Formula; Space group; Theory; Bulk modulus K [GPa]; measured
orthorhombic CoRb3O2; #62; DFT-r2SCAN; 26; -
tetragonal Ga2Ir3W; #123; DFT-r2SCAN; 274; -
monoclinic AgAuC4N4; #13; DFT-r2SCAN; 21; -
monoclinic Zn6RuLa2; #12; DFT-r2SCAN; 65; -
orthorhombic Ag5IrY6; #65; DFT-r2SCAN; 79; -
Ca2N; P-3m1; r2SCAN+rVV10; 37; Ca2N (R-3m): bulk modulus = 45 GPa (synchrotron powder XRD in a diamond-anvil cell at room temperature)
cubic C3H3MnNaO6; #198; r2SCAN+U+rVV10; 16; -
trigonal MgLa6Ge2Se14; #143; r2SCAN+rVV10; 57; -
tetragonal WNbTa4; #123; DFT-r2SCAN; 212; -
Cs2AlF5; Pmn21; DFT-r2SCAN; 25; -
RhIrIn4; P4/mmm; DFT-r2SCAN; 116; -
Sr4Fe4O11; Cmmm; r2SCAN+U; 150; -
triclinic HgC3NH4Cl2; #2; r2SCAN+rVV10; 14; -
Mg2Pd3Au3; Pmmm; DFT-r2SCAN; 140; -
orthorhombic NiCrV6; #65; DFT-r2SCAN; 199; -
beta-Mn-type Ag2Pd3S; -; DFT-r2SCAN; 124; -
ZrRu3B; Pm-3m; DFT-r2SCAN; 252; -
tetragonal RhCaSiN; #129; DFT-r2SCAN; 129; -
monoclinic IrTeSe4; #12; r2SCAN+rVV10; 45; -
Ti6FeIr; I4/mmm; DFT-r2SCAN; 131; -
hexagonal Ga3CoHo8; #186; DFT-r2SCAN; 62; -
monoclinic Au4Ba3Ge2; #12; DFT-r2SCAN; 54; -
tetragonal Hf4Ba5S13; #139; r2SCAN+rVV10; 75; -
triclinic C13H18O2; #2; r2SCAN+rVV10; 13; -